Formula & Symmetry & Case & Theory & Remark & Result & experiment \\
\hline
PbZnSe$_2$ & P3m1 & - & PET-MAD-S 1.6 (machine-learned potential) & - & elastic constant C$_{11}$ 60.46 GPa; elastic constant C$_{12}$ 25.51 GPa; elastic constant C$_{13}$ 14.63 GPa; elastic constant C$_{33}$ 34.97 GPa; elastic constant C$_{44}$ -31.00 GPa & - \\
HfTi$_6$C$_2$N$_5$ & R3m & - & PBEsol & - & volume per atom 9.8 A^3/atom & - \\
YAlO3 & Imma & - & PBEsol & - & average electron effective mass 0.78 m0 & - \\
CdCl$_2$ (cadmium dichloride) & R-3m & +4.5% shear strain between [1-100] and [0001] & rev-vdW-DF2 & - & lowest zone-centre optic mode frequency (negative when imaginary) 124.1 cm⁻¹ & - \\
SiSn & Pmma & - & PBE & doubtful & electronic density of states near the Fermi level (within about 0.2 eV) 0.065 states/eV per atom & - \\
SnGeBiSb$_3$Te$_8$ & Pm & - & r2SCAN & - & computed E$_g$ 0.00 eV & - \\
WNbS$_3$Te & P-6m2 & -2.4% uniaxial strain along [11-20] & PBE+D3(BJ) & - & volume per atom 19.1 A^3/atom & - \\
WMoS$_2$Se$_2$ & Pm & +2% biaxial strain in the (001) plane & PET-OMAD-S+D3(BJ) (machine-learned potential) & - & volume per atom 18.1 A^3/atom & - \\
Mn3Co2NiSi6 & Cmmm & - & MACE-MPA-0 (machine-learned potential) & - & bulk modulus 150 GPa & - \\
PdNi$_2$ & P6$_3$/mmc & - & MEAM (force field) & without LO-TO splitting & highest-frequency Γ mode without LO–TO splitting 285 cm⁻¹ & - \\
Au$_2$PdInSn$_4$ & P2/m & +1.5% biaxial strain in the (001) plane, other dimensions held & r2SCAN & - & electronic density of states near the Fermi level (within about 0.2 eV) 0.415 states/eV per atom; strain energy per atom 4.962 meV/atom; ⟨σ$_∥$⟩ (tension positive) 2.223 GPa & - \\
La$_2$VCrO$_6$ & P2$_1$/c & - & PBE+U & - & formation energy from the elements -3.24 eV atom⁻¹ & - \\
Fe$_2$IrNi & P4/mmm & - & PBEsol & - & electronic density of states near the Fermi level (within about 0.2 eV) 1.091 states/eV per atom; spin polarization near the Fermi level -57.42 %; highest spin moment of any atom 3.096 μB & - \\
indium monoantimonide-I & - & -0.8% uniaxial strain along [111] & CHGNet 0.3.0+D3(BJ) (machine-learned potential) & - & strain energy per atom -0.031 meV/atom; uniaxial stress σ (positive in tension) 0.035 GPa & - \\
Pb$_2$ZrRuO$_6$ & Fm-3m & - & SevenNet-0 (machine-learned potential) & without LO-TO splitting & highest-frequency Γ mode without LO–TO splitting 753 cm⁻¹ & - \\
Be$_3$CdS$_2$Se$_2$ & R3m & on the lattice of Be3ZnS2Se2 & PBE & - & hole conductivity effective mass (directional harmonic mean) 0.510 m0 & - \\
Hf2ZrTiO8 & C222 & +1.5% biaxial strain in the (001) plane & PBEsol & - & computed smallest valence-to-conduction band gap at the same k-point 3.032 eV & - \\
SiGe & P63/mmc & - & GFN1-xTB (tight binding) & - & electronic density of states near the Fermi level (within about 0.2 eV) 0.460 states/eV per atom; average band velocity magnitude at E$_F$ 6.459 10⁵ m/s; relative energy vs. the Pm polymorph 381.7 meV/atom & - \\
trigonal tellurium & - & +3% uniaxial strain along [1-100] & PBE+D3(BJ) & without LO-TO splitting & highest-frequency Γ mode without LO–TO splitting 129 cm⁻¹ & unstrained Te (trigonal, P3121): highest zone-centre phonon 140 cm⁻¹ (300 K, Raman scattering) \\
wurtzite gallium mononitride & - & - & PBE & - & ε$_∞$ (isotropic average) 5.760; directionally averaged long-wavelength refractive index 2.400 & electronic permittivity 5.35, refractive index 2.4 (wurtzite, at 555 nm, 300 K) \\
IrPtSi$_2$ & Pmc2$_1$ & +1.8% shear strain between [010] and [100] & PBEsol & - & electronic density of states near the Fermi level (within about 0.2 eV) 0.146 states/eV per atom; strain energy per atom 1.653 meV/atom; shearing stress 2.028 GPa & - \\
VW$_2$SiGe$_5$ & Cm & - & PBE & - & electronic density of states near the Fermi level (within about 0.2 eV) 0.353 states/eV per atom & - \\
Ga2PSb & R3m & - & PBE+D3(BJ) & - & electronic density of states near the Fermi level (within about 0.2 eV) 0.042 states/eV per atom & - \\
CuO (copper monoxide) & P4$_2$/mmc & +0.75% biaxial strain in the (001) plane & PBEsol & - & electronic density of states near the Fermi level (within about 0.2 eV) 0.557 states/eV per atom; average band velocity magnitude at E$_F$ 2.974 10⁵ m/s & - \\
W$_3$MoO$_{12}$ & I4mm & +2% uniaxial strain along [110] & LDA & - & cell length a 7.530 Å; lattice parameter c 7.750 Å; volumetric mass density 6.347 g cm⁻³; ⟨d$_{NN}$⟩ 1.829 Å; shortest center-to-vertex distance in the W coordination polyhedron 1.760 Å; d$_{max}$ from W to its first coordination shell 2.097 Å & - \\
PbGeSSe & Pm & - & rev-vdW-DF2 & - & cell length a 4.384 Å; b 4.040 Å; lattice parameter c 11.36 Å; volumetric mass density 6.453 g cm⁻³; ⟨d$_{NN}$⟩ 2.648 Å; conventional unit cell angle β 90.00 degrees & - \\
SnHf$_3$O$_8$ & P3m1 & +1.5% biaxial strain in the (0001) plane & PBE0@PBE & - & computed E$_g$ 6.33 eV & - \\
orthorhombic barium metatitanate & - & +1.2% biaxial strain in the (001) plane & PBE0 & - & computed E$_g$ 4.34 eV & unstrained BaTiO3 (tetragonal perovskite): band gap 3.2 eV (approximate value) \\
L21 MnCo$_2$Si & - & on the lattice of MnCo2Ge & LAK & - & net magnetic moment μ 1.25 μB per atom & unstrained MnCo2Si (full-Heusler, Fm-3m): saturation moment per atom 1.27 μB (bulk) \\
Al$_2$GeSiO$_7$ & Cm & -2.25% biaxial strain in the (001) plane & LDA & - & computed E$_g$ 3.67 eV & - \\
KLaCr2O6 & P4/mmm & - & PBE & - & volumetric mass density 5.504 g cm⁻³; ⟨d$_{NN}$⟩ 2.060 Å; cell length a 3.885 Å; lattice parameter c 7.557 Å; mean Cr-site bond distance (CN = 6) 1.932 Å & - \\
TlSe-type InGaSe$_2$ & I4/mcm & -0.75% biaxial strain in the (110) plane & PBEsol & - & strain energy per atom 0.716 meV/atom; ⟨σ$_∥$⟩ (tension positive) -0.563 GPa & - \\